{"compound": "CeCo2Al3", "space_group": "P6/mmm", "method": "GGA-PBEsol", "cell volume per atom [Å³ per atom]": 15.5}
{"compound": "C₈H₄Cl₂N₂", "space_group": "C2/c", "system": "at 2 GPa", "observed": "C8H4Cl2N2 (C2/c) at ambient pressure: volume 12.25 Å³/atom (120 K, diffraction)", "method": "r²SCAN+D3(BJ)", "cell volume per atom [Å³ per atom]": 10.6}